Ag2 Ba1 Mg2 Sr1 (space group Fmm2, orthorhombic) by r²SCAN -> calculated band gap 0.00 eV
KSrCaBiO5 (space group Imm2) by DD-RSH-CAM -> calculated band gap 4.60 eV
WAl (space group Fd-3m), (111) surface, 10.8 Å film by HSE03 -> calculated band gap 0.00 eV
N1 Se1 Ti3 (space group Cmcm, orthorhombic), (110) slab, 6.1 Å film by mBEEF -> calculated band gap 0.00 eV
Cd1 S1 Se1 Zn1 (space group Pm, monoclinic), (010) slab, 18.1 Å film by HSE06 -> calculated band gap 2.46 eV; vs measured: Cd0.5Zn0.5S0.5Se0.5 (wurtzite, P63mc): band gap 2.45 eV (film, 300 K, optical transmission)
As1 Li2 Na1 O4 (space group Pmn21, orthorhombic), (110) slab, 8.4 Å film by HSE06 -> calculated band gap 5.68 eV
CsLiHgSe2 (space group I-4m2) by HSE06 -> calculated band gap 1.77 eV
Ru2 Y3 Zn1 (space group P4/mmm, tetragonal), (110) slab, 7.2 Å film by r2SCAN+SOC -> calculated band gap 0.00 eV
Ag2 Ga1 Sc4 Zn1 (space group R-3m, rhombohedral), (11-20) slab, 11.8 Å film by SOGGA -> calculated band gap 0.00 eV
CsKZn2Sb2 (space group C2/m) by AM05 -> calculated band gap 0.58 eV
Ga1 In4 P4 Sb1 (space group Imm2, orthorhombic), (010) slab, 8.4 Å film by HISS+SOC -> calculated band gap 1.30 eV
Fr1 Ga1 S1 Se1 (space group P-1, triclinic), (100) slab, 5.5 Å film by PBEsol -> calculated band gap 2.48 eV
Sr3Al2Ge2, (010) film, about 7 Å thick, with Sn for the outermost Al by SOGGA -> calculated band gap 0.00 eV
Cu1 La1 S1 Te1 (space group P21/c, monoclinic) by HSE06 -> calculated band gap 1.09 eV
As1 Ga3 In2 P4 (space group Imm2, orthorhombic), (100) slab, 4.0 Å film by HISS -> calculated band gap 2.40 eV
Al3 In2 Li1 S4 Se4 (space group P-4, tetragonal) by HSE06 -> calculated band gap 2.82 eV
Ag1 Sb2 Te4 (space group R-3m, rhombohedral), ultrathin sheet, 1 layer by r²SCAN -> calculated band gap 0.00 eV
Cs2PtF6 (space group P-3m1), (11-20) surface, 9.3 Å film by HSE06 -> calculated band gap 4.45 eV
Cl4 O1 Ru1 Tl1 (space group C2/m, monoclinic) by optPBE-vdW -> calculated band gap 0.00 eV
Al1 As1 In3 Sb3 (space group Amm2, orthorhombic) by SCAN0 -> calculated band gap 1.04 eV
Br5 In1 Tl4 (space group I4/m, tetragonal), (100) slab, 5.2 Å film by HSE12s+SOC -> calculated band gap 3.01 eV
Li2 Os2 Pb1 Sn1 V2 (space group P-4m2, tetragonal) by MS2 -> calculated band gap 0.32 eV
Se1 Si1 Y2 (space group I41/amd, tetragonal) by HSE06 -> calculated band gap 0.00 eV
Br5 In1 K4 (space group I4/m, tetragonal) by HSE06 -> calculated band gap 3.76 eV